1. zinc-blende AlSb: revPBE ion-clamped dielectric constant 11.9 [experimental value: electronic permittivity = 9.88 (cubic)]
2. Y$_{3}$Ga$_{5}$O$_{12}$ (Ia-3d), structure relaxed at the r²SCAN level: r2SCAN with independent particles and HSE06's gap ion-clamped dielectric constant 3.57 [experimental value: electronic permittivity = 3.72 (garnet)]
3. zinc-blende ZnS (F-43m): LDA ion-clamped dielectric constant 6.18 [experimental value: electronic permittivity = 5.07 (zincblende)]
4. ZrTe$_{3}$O$_{8}$ (Ia-3): PBE0 ion-clamped dielectric constant 3.95
5. antifluorite Mg$_{2}$Sn (Fm-3m): r2SCAN ion-clamped dielectric constant 15.2 [experimental value: electronic permittivity = 15.5]
6. LiGaO$_{2}$ (Pna2$_{1}$): B3LYP ion-clamped dielectric constant 2.99 [experimental value: electronic permittivity = 3.05 (along a)]
7. grossular (Ca$_{3}$Al$_{2}$Si$_{3}$O$_{12}$): PBE+D3 ion-clamped dielectric constant 3.24
8. CaCuP$_{2}$O$_{7}$ (P2$_{1}$/c), structure relaxed at the r²SCAN level: HSE06 (remark: on the structure from r²SCAN) ion-clamped dielectric constant 2.83
9. monoclinic GaTe (C2/m), structure from r2SCAN with the rVV10 vdW correction: r2SCAN ion-clamped dielectric constant 8.66 [experimental value: electronic permittivity = 6.2]
10. beryl (Be$_{3}$Al$_{2}$Si$_{6}$O$_{18}$): BLYP ion-clamped dielectric constant 2.50
11. NaBa$_{4}$Sb$_{3}$O$_{12}$ (Im-3m): r2SCAN+D3 ion-clamped dielectric constant 3.98
12. BaTi$_{4}$O$_{9}$ (Pmmn): r2SCAN ion-clamped dielectric constant 5.19
13. LiIO$_{3}$ (P6$_{3}$): r2SCAN ion-clamped dielectric constant 3.44 [experimental value: electronic permittivity = 3.06 (along c, measured optical dielectric tensor)]
14. calciotantite (CaTa$_{4}$O$_{11}$): r2SCAN ion-clamped dielectric constant 4.74
15. BaTm2CuO5 (Pnma): PBEsol ion-clamped dielectric constant 7.07
16. BaNiF4 (Cmc21): RPBE ion-clamped dielectric constant 2.82